Formula, Space group, Method, Result, lab value
ScPd2Si2, I4/mmm, r2SCAN, rigidity modulus 46 GPa; Young's modulus of elasticity 125 GPa, -
cubic Li1 Mo1 S1 Te1, "F-43m, No. 216", r2SCAN, computed energy band gap 0.41 eV, -
tetragonal C4 Ta3 W1, "I4/mmm, No. 139", r2SCAN, formation energy from the elements -0.44 eV/atom, -
rhombohedral Br1 Lu1 O4 Y2, "R-3m, No. 166", HSE06, computed minimum direct band gap 4.67 eV; density 6.34 g cm⁻³; formation energy with respect to competing phases 118 meV per atom, -
CsTlCl3, P21/c, r2SCAN+rVV10, V/N 33.5 A^3/atom, -
InVO4, Cmcm, HSE06, computed energy band gap 4.71 eV, -
trigonal Al1 K1 Mg2 Te4, "P3_121, No. 152", HSEsol, computed energy band gap 2.98 eV, -
triclinic sodium lutetium tetrafluoride, "P1, No. 1", r2SCAN, V/N 11.6 A^3/atom, -
orthorhombic Na2 Sn4 Sr1, "Cmcm, No. 63", PBE, V/N 33.8 A^3/atom, "Na2 Sn4 Sr1 (C2/c): volume = 30.15 Å³/atom (293 K, diffraction)"
monoclinic Ga1 Li3 O3, "C2/m, No. 12", "a learned potential, which relaxed it where DFT didn't", volume V from ML-potential-only geometry optimization 9.83 A^3/atom; formation energy after relaxation with a machine-learned potential only -2.128 eV/atom; energy above hull (E_hull) from relaxation with only a machine learning interatomic potential 136 meV per atom, -
orthorhombic K2 Sn4 Sr1, "Cmcm, No. 63", r2SCAN, V/N 42.4 A^3/atom, -
rhombohedral B2 Co7 Ti3, "R-3m, No. 166", PBE, V/N 11.1 A^3/atom, -
trigonal Br2 Eu3 Ge1 S4, "P31m, No. 157", r2SCAN+rVV10, maximum on-site magnetic moment 6.80 μ_B; volume magnetization μ0M 0.85 T; energy of the lowest non-ferromagnetic order relative to the ferromagnetic state 4 meV per magnetic atom, -
Mn2FeSb, Cmcm, r2SCAN, maximum on-site magnetic moment 3.61 μ_B; volume magnetization μ0M 1.86 T; magnitude of the spin polarization at the Fermi level 43 %; energy of the lowest non-ferromagnetic order relative to the ferromagnetic state 13.3 meV per magnetic atom, -
trigonal B2 Nd1 S1 Zr1, "P3m1, No. 156", PBE, V/N 15.1 A^3/atom, -
SiF, R-3m, r2SCAN+rVV10, formation energy from the elements -1.79 eV/atom, -
Mn6PdAu2, Immm, r2SCAN, density 9.97 g cm⁻³; formation energy with respect to competing phases 8 meV per atom; crystal binding energy relative to isolated atoms 3.71 eV/atom; N(EF) 0.49 per eV per atom, -
monoclinic F6 K1 Lu1 Rb2, "P2_1/c, No. 14", HSE06, formation energy from the elements -3.43 eV/atom, -
hexagonal ordered WBr1.5Cl1.5, "P-62m, No. 189", HSE06+D3, magnetic moment 0.00 Bohr magnetons per atom, -
monoclinic yttrium oxide hydroxide, -, r2SCAN, density 4.58 g cm⁻³; formation energy with respect to competing phases -24 meV per atom; crystal binding energy relative to isolated atoms 5.89 eV/atom, -
monoclinic As2 S1, "C2/c, No. 15", r2SCAN, V/N 29.4 A^3/atom, -
trigonal Cl6 K2 Ni1, "P-3m1, No. 164", r2SCAN+rVV10, formation energy from the elements -1.42 eV/atom, -
BaFe2Te3, Amm2, r2SCAN+rVV10, density 5.81 g cm⁻³; formation energy with respect to competing phases 36 meV per atom; crystal binding energy relative to isolated atoms 4.00 eV/atom, -
Sr2AlTaO6, I4/m, PBE, magnetic moment 0.00 Bohr magnetons per atom, -